DFT results

Ge3SnO8 (space group C2/m, monoclinic) was studied in r2SCAN meta-GGA, where its formation energy from the elements equals -1.84 eV/atom.
BiLi2SbO6 (space group R3, rhombohedral) (+1.6% (0001) biaxial strain, out-of-plane dimension fixed) was studied in DFT-LDA, where its electron effective mass equals 0.42 mₑ.
alpha-LiAlO2 (space group R-3m) (at 6 GPa) was studied in PBE+D3, where its electron effective mass equals 0.54 mₑ.
VTa3O10 (space group Amm2, orthorhombic) was studied in HSEsol, where its calculated minimum direct energy gap equals 3.444 eV.
Al4Cu3Ni (space group Pmmm, orthorhombic) (under uniaxial strain of +3.6% in the [100] direction, other dimensions fixed) was studied in DFT (PBE) (remark: doubtful: the k-mesh, or the interpolation on it, may be too coarse), where its electronic DOS in a window of about ±0.2 eV centered on the Fermi energy equals 0.219 states/eV per atom.
cubic ZrO2 was studied in DFT-LDA, where its ε_s equals 36.1. Experimentally, ZrO2 (Fm-3m) has a static permittivity of 29.3 (cubic).
VCuAgF6 (space group P42nm, tetragonal) was studied in PBE+U, where its maximum site-projected spin moment equals 1.840 Bohr magnetons.
Within PBE+D3(BJ), TaWO4 (space group P-6m2, hexagonal) is found to have a formation energy from the elements of -2.08 eV/atom.
Within DFT-LDA, Rh3MnB2C2 (space group P-6m2, hexagonal) is found to have a formation energy from the elements of 0.06 eV/atom.
Cs2Te3 (space group Cmc21, orthorhombic) ([100], [010] shear strain component = +0.75%) was studied in DFT (PBEsol), where its calculated minimum direct energy gap equals 0.518 eV.
MoWSSe3 (space group P3m1, trigonal) was studied in GFN1-xTB (tight binding), where its calculated E_g equals 0.70 eV.
Within DFT (PBEsol), TiZrBa2O6 (space group P4mm, tetragonal) is found to have a calculated E_g of 2.36 eV. In the lab, TiZrBa2O6 (alloy, Pm-3m) shows a band gap of 3.3 eV (diffuse reflectance).
Within DFT-LDA, Sn2SSe (space group Amm2, orthorhombic) (biaxially strained by -1% in the (001) plane) is found to have a cell volume per atom of 23.2 A^3/atom.
GaAs was studied in MACE-MPA-0+D3(BJ) (machine-learned potential) (remark: without LO-TO splitting), where its top zone-centre optical mode equals 259 cm-1. As measured, GaAs (F-43m) has a highest zone-centre phonon of 267.5 cm⁻¹ (zone-centre TO phonon).
Within GLLB-SC, BeBrCl (space group Ima2, orthorhombic) ([001] axis strained uniaxially by -1%) is found to have an electron effective mass of 0.55 mₑ.
WZ AlAs was studied in GFN1-xTB (tight binding), where its G_H equals 27.43 GPa, its E_Hill equals 72.44 GPa, its elastic stiffness constant C11 equals 106.2 GPa, its elastic stiffness constant C12 equals 54.31 GPa, its elastic stiffness constant C13 equals 37.63 GPa and its elastic stiffness constant C33 equals 134.2 GPa. Experimentally, AlAs (F-43m) has a shear modulus of 42.4 GPa and a Young's modulus of 116 GPa.
Hf3CN2 (space group Cmmm, orthorhombic) was studied in r2SCAN+rVV10, where its electronic DOS in a window of about ±0.4 eV centered on the Fermi energy equals 0.229 states/eV per atom.
Sn3SiO8 (space group R-3, rhombohedral) was studied in DFT (PBE), where its cell volume per atom equals 10.4 A^3/atom.
Within rev-vdW-DF2, MoNbS3Se (space group P3m1, trigonal) (biaxially strained by +1.2% in the (10-10) plane) is found to have a lattice constant c of 12.48 Å, a mass density of 5.162 g/cc, an average nearest-neighbor distance of 2.462 Å, a minimum distance from Se to its nearest neighbors of 2.540 Å, a first-shell Se bond distance (max.) of 2.551 Å and an out-of-plane strain normal to (10-10) of -0.432 %.
Within r2SCAN meta-GGA, In2CuAg (space group Pmm2, orthorhombic) (at 8 GPa) is found to have an electronic DOS in a window of about ±0.2 eV centered on the Fermi energy of 0.247 states/eV per atom and a ⟨v_F⟩ of 9.983 10⁵ m/s.
Cu2Rb2Cl3Br3 (space group Cm, monoclinic) was studied in DFT-LDA, where its electronic DOS in a window of about ±0.2 eV centered on the Fermi energy equals 0.657 states/eV per atom.
Within DFT-LDA, Al2Ga3BN6 (space group Cm, monoclinic) is found to have an electron effective mass of 0.29 mₑ.
Within DFT (PBEsol), AlWN2 (space group P-6m2) is found to have an electronic DOS in a window of about ±0.4 eV centered on the Fermi energy of 0.344 states/eV per atom.
Within DFT (PBEsol), Fe4Ru (space group Fmmm, orthorhombic) is found to have a cell volume per atom of 11.7 A^3/atom.